compound  space group  case  method  remark  net magnetic moment [μB per atom]  expt.
WTi₂O₆ (tungsten titanium oxide)  -  (101̄0) thin film, ca. 13 Å thick, in the ordered crystal's own setting, outermost Ti sites occupied by Mo  LDA+U  -  0.00  -
Fe-Co compound Fe₂Co₃  R3̄m  (0001) surface plane, slab thickness = 10.1 Å  r2SCAN  not the ground state  2.18  -
CdMn₂Br₆ (cadmium manganese bromide)  P3̄1m  -  BEEF-vdW  -  1.11  -
BaVAs2O8  C2/m  (100) surface, 4.1 Å film  PBEsol  -  0.07  -
HfFeNiSi₂ (hafnium iron nickel silicide)  I4̄m2  (100) surface plane, slab thickness = 7.4 Å  BEEF-vdW  -  0.07  -
Mn-Ni-Al compound Mn₂NiAl₃  P4/mmm  (110) surface plane, slab thickness = 5.9 Å  HSE06  -  1.29  -
CaFe₂Si₂ (calcium iron silicide)  I4/mmm  (101) surface plane, slab thickness = 3.6 Å  LDA  -  0.73  -
Co-Fe compound CoFe  Pm3̄m  (110) surface plane, slab thickness = 9.9 Å  PBEsol  -  2.22  -
Co-Ni-Ir-Al compound Co₂NiIr₂Al₅  Cm  -  r2SCAN  -  0.18  -
NaMn₃O₆ (sodium manganese oxide)  C2/m  (010) surface plane, slab thickness = 12.6 Å  PBEsol  -  0.93  -
TiVN  P3m1  (11-20) surface, 5.8 Å film  EV93  -  0.21  -
Pt-Ni compound PtNi₅  P4/mmm  (110) surface plane, slab thickness = 10.9 Å  HSE06  -  0.81  -
FeAuSb₄ (iron gold antimonide)  P2₁/c  (010) surface plane, slab thickness = 6.4 Å  PBEsol  -  0.09  -
MgSc2Co  P4/mmm  (110) surface, 8.8 Å film  HISS  -  0.00  -
BaLaNiRuO6  I-4  (100) surface, 8.3 Å film  r2SCAN  -  0.50  -
Co₂Ni₂GeSi₃  Fmm2  -  r2SCAN  -  0.12  -
YNpSb₂ (yttrium neptunium antimonide)  P4/mmm  -  r2SCAN  -  0.98  -
MnPt2Se6  C2/m  sheet, 2 layers  rev-vdW-DF2+U  -  0.33  -
CsScMnBr₆ (cesium scandium manganese bromide)  P312  (112̄0) surface plane, slab thickness = 10.2 Å  HSE06  -  0.56  -
Co₂TeO₃Cl₂  P2₁/m  2D sheet, 2L  rVV10  -  0.75  -
Zr3CoNi2Al3  -  (10-10) film, about 12 Å thick (on the ordered crystal's own axes), with Fe for the outermost Ni  PBEsol  -  0.02  -
Fe-Ni compound Fe₃Ni₂  Pmna  -  r2SCAN  -  1.90  Fe0.6Ni0.4 (alloy, Fm-3m): saturation moment per atom = 1.673 μB (5 K, SQUID magnetometry)
Fe-Al compound Fe₃Al₄  I4/mmm  (100) surface plane, slab thickness = 4.5 Å  HSE06  doubtful: the cells may be in different spin or electronic states, so their differences needn't come from the stated change  1.15  -
MnS₂ (manganese sulfide)  P6₃mc  2D sheet, 1L  LDA  -  0.89  -